Computed values

Ba2AgGa4Ge3 in C222, Tl substituting for Ga (site 1 of 3), 1 in 12 by r²SCAN → lattice constant a 6.687 angstrom, b lattice parameter 6.702 angstrom, c-axis length 10.46 angstrom, average bond length at the dopant site (4 nearest neighbors) 2.870 angstrom, atomic volume change ΔΩ/Ω_0 1.957 %
Mg3ZnIn in C2/m, (100) surface, 10.0 Å film by GGA-PBEsol → computed band gap 0.00 eV
ScZr₂In₃(100) in Cmmm, no. 65, 4.4 Å thick film by MS0 → E_vac − E_F 3.77 eV
CdHgC₄N₄S₄ in P1, no. 1, neutral native C interstitial, supercell of 28 atoms by SOGGA → computed largest gap near E_F 0.978 eV, computed energy gap between occupied and unoccupied states 0.707 eV [experiment: undoped CdHgC4N4S4 (I-4): band gap = 3.27 eV]
MgGa in P1̄, no. 2 by HSE12s → average DOS within approximately ±0.4 eV of the Fermi level 0.278 states/eV per atom
Ni₈AgCu₄Sn₃ in Pmmm, no. 47, Sn-site Ge (site 1 of 2), 1 out of 6 by r²SCAN → lattice constant a 3.824 angstrom, b lattice parameter 6.884 angstrom, c-axis length 7.641 angstrom, average bond length at the dopant site (12 nearest neighbors) 2.542 angstrom, atomic volume change ΔΩ/Ω_0 -1.465 %
TaNbC in P3m1, no. 156, neutral Ta on the Nb site, supercell of 27 atoms by r²SCAN → avg. 1NN radial relaxation around the defect (+ outward, − inward) -0.009 angstrom, maximum atomic displacement in the host lattice 0.009 angstrom
Co₂PdNi(112̄0) in P6̄m2, no. 187, 6.4 Å thick film by r²SCAN → magnetization M 1.27 μB per atom
CaAu₂AgAl₂(112̄0) in P3̄m1, no. 164, 6.6 Å thick film by r2SCAN+SOC (remark: doubtful: it includes the strain energy of another functional's geometry) → γ_surf 1.11 J/m2
LaIrRhAs₂ in Cmme, no. 67, As-site P (4-fold site), 1 out of 12 by r²SCAN → average DOS within approximately ±0.4 eV of the Fermi level 0.555 states/eV per atom
ZnSnF6 in R-3, (10-10) surface, 7.6 Å film by BEEF-vdW → E_vac − E_CBM 6.63 eV
Ga₃Al₂P₅(100) in C2, no. 5, 8.6 Å thick film by HSE → γ_surf 1.37 J/m2